DFT results

hexagonal Cd(OH)2 by r²SCAN+rVV10, averaged at 300 K => average hole effective mass 1.20 m₀
tetragonal Ag2HgI4 [#82] by r²SCAN+rVV10 => volume 36 A^3/atom; vs experiment: volume = 36.01 Å³/atom (diffraction)
tetragonal NiSiP2 [#122] by r²SCAN => mass per unit volume 3.67 g/cm3, decomposition energy ΔEd (compound minus competing phases) 92 meV/atom, E_coh per atom 4.30 eV atom⁻¹, density of states at the Fermi level 0.41 per eV per atom
monoclinic Pb2UO5 [#15] by r²SCAN => formation enthalpy -2.3 eV atom⁻¹
tetragonal Ir3Pd3Pt4H2 [#115] by GGA-PBEsol => mass per unit volume 18.26 g/cm3, density of states at the Fermi level 0.94 per eV per atom
NaBeF3 [C2/c] by r²SCAN+rVV10 => mass per unit volume 2.73 g/cm3, decomposition energy ΔEd (compound minus competing phases) -7 meV/atom, E_coh per atom 4.89 eV atom⁻¹
tetragonal TiRuIrIn [#131] by r²SCAN => volume 15 A^3/atom
tetragonal TiTa4C5 [#87] by PET-OMAD, quasi-harmonic to first order, on a structure that the potential relaxed and DFT didn't => αL (directional avg., 300 K, ML potential) 6.1 ×10⁻⁶ K⁻¹, average linear CTE (300–1000 K, MLIP) 7.3 ×10⁻⁶ K⁻¹, thermodynamic Grüneisen parameter at 300 K computed with a machine-learned interatomic potential 1.88, (∂P/∂T)_V at 300 K from a machine-learned interatomic potential 5.28 MPa/K, a-axis CTE at 300 K (MLIP) 5.7 ×10⁻⁶ K⁻¹, linear thermal expansion coefficient along the b axis at 300 K from a machine-learned potential 5.7 ×10⁻⁶ K⁻¹
double perovskite Ba2LuNbO6 by derived from a calculation of effective masses (r²SCAN on HSE06's structure, without spin-orbit coupling) => heavier-to-lighter carrier mean effective mass ratio (r2SCAN) 2.51
orthorhombic K3In2As3 [#64] by HSE => calculated bandgap energy 1.4 eV
tetragonal SrLa2GeSe2 [#107] by r²SCAN+rVV10 => formation enthalpy -1.9 eV atom⁻¹
wurtzite-derived Zn2SbN3 by r²SCAN+rVV10 => mass per unit volume 6.37 g/cm3, decomposition energy ΔEd (compound minus competing phases) 31 meV/atom, E_coh per atom 3.45 eV atom⁻¹
half-Heusler YNiBi by r²SCAN+rVV10 => formation enthalpy -0.8 eV atom⁻¹
D03 Cu3Al by r²SCAN+rVV10 => mass per unit volume 7.56 g/cm3, decomposition energy ΔEd (compound minus competing phases) 18 meV/atom, E_coh per atom 4.21 eV atom⁻¹, density of states at the Fermi level 0.26 per eV per atom
KBaCl3 [P3m1] by DD-RSH-CAM with spin-orbit coupling => calculated smallest vertical gap relative to the band gap Eg, both from DD-RSH-CAM 0.12 eV
alpha-TiO [#12] by r²SCAN => rms group velocity of electrons at the Fermi energy 1.73 10⁵ m/s
rhombohedral Li3TlF6 [#146] by HSE => calculated bandgap energy 5.2 eV
rhombohedral LiOCN [#160] by HSE => calculated smallest direct gap 6.52 eV
hexagonal Ba2B3S6Br [#174] by HSE => volume 29 A^3/atom
hexagonal TcP [#187] by GGA-PBEsol => formation enthalpy -0.6 eV atom⁻¹
ZrS3 [P21/m], temperature: 300 by Boltzmann equation in PET-MAD, on a structure that the potential relaxed and DFT didn't => coherence fraction κC/κL at 300 K (MLIP, BTE) 1 %, four-phonon scattering rate normalized to the total rate for heat-carrying phonons at 300 K (BTE with MLP force constants) 8 %, Λ at κ_cum/κL = 0.5 (MLP-based phonon BTE, 300 K) 65.5 nm
LiCa2N [P-3m1] by r²SCAN => shear modulus μ 13.3 GPa, elastic modulus (E) 34 GPa
cubic NaBaGaH6 [#216] by r²SCAN => magnetic moment 0.0 μB per atom
cubic LuScRu2 [#225] by anisotropic Eliashberg theory in PBEsol => superconducting critical temperature Tc (anisotropic Migdal–Eliashberg) 0.4 K
rhombohedral CaGeF6 [#148] by r²SCAN => calculated bandgap energy 7.5 eV
cubic LiHo2In [#225] by PBEsol, fully quasi-harmonic => direction-averaged CLTE (PBEsol, full QHA, T = 300 K) 11.9 ×10⁻⁶ K⁻¹
tetragonal Sr2Ti2O5 [#131] by r²SCAN (remark: the magnetic order is undecided) => magnetic moment 0.0 μB per atom
HgSb2S4 [C2/m] by r²SCAN+D4 => formation enthalpy -0.3 eV atom⁻¹
orthorhombic CsWO2F3 [#74] by HSE => calculated bandgap energy 5.8 eV
BaAcGaSi3 [P3m1] by r²SCAN, from the optical spectrum => free-carrier plasma energy 3.55 eV
orthorhombic InCl [#63] by r²SCAN => magnetic moment 0.0 μB per atom
cubic LiMgNiSb [#216] by r²SCAN => volume 15 A^3/atom